Computed values

- trigonal IrSF [#156], P = 2 GPa: HSE06+D3 unit-cell edge length a 3.334 angstrom, c lattice constant 4.677 angstrom, theoretical density 8.972 g/cm3, avg. NN distance r_NN 2.241 angstrom, shortest Ir–neighbor distance in the first coordination shell 2.239 angstrom, longest Ir–X distance (X = first-shell neighbor) 2.247 angstrom
- hexagonal TaYN₂ [#194]: LDA volume 12 Å³ per atom
- tetragonal CuAgCd [#107]: PET-OMAD-S (machine-learned potential) (remark: doubtful: it relaxed to a cell whose proportions differ from the given one's by over 8%) lowest q = 0 optical phonon frequency ν_opt (minus sign if imaginary) 112.9 cm⁻¹
- monoclinic ordered Cd₀.₄Zn₀.₆O [#8]: r2SCAN0 volume 13 Å³ per atom
- tetragonal CoRh₂Hf [#123]: r2SCAN lowest q = 0 optical phonon frequency ν_opt (minus sign if imaginary) 131.8 cm⁻¹
- SrMgSi [P42/mmc]: rSCAN theoretical E_g 0.0 eV
- tetragonal Pt₄Ru₂ScZr₅ [#107]: r2SCAN volume 18 Å³ per atom
- delafossite LaCuO2 [R-3m], +2% uniaxial strain along [11-20]: r2SCAN (remark: without LO-TO splitting) ω_max(Γ) 651 cm⁻¹; vs lab value: unstrained LaCuO2 (3-layer polytype, R-3m): highest zone-centre phonon 652 cm⁻¹ (powder, Raman)
- monoclinic ZnLiRbO₂ [#12]: r2SCAN directional harmonic mean hole mass ⟨1/m_h*⟩⁻¹ 1.538 m_e
- tetragonal SnPb₂SrO [#123]: SCAN+rVV10 volume 25 Å³ per atom
- orthorhombic BiNO₂F₆ [#65]: SevenNet-l3i5+D3(BJ) (machine-learned potential) (remark: without LO-TO splitting) ω_max(Γ) 2480 cm⁻¹
- MoVTe4 [P-6m2], -4.5% uniaxial strain along [1-100]: r2SCAN+rVV10 average lateral strain 1.191 %